How well do first-principles methods describe Y2NiMnO6 (P21/c)?

Curie temperature. Measurements give 81 K (from the magnetisation's slope with temperature, on a polycrystal). Calculations give 117 K with r2SCAN+U.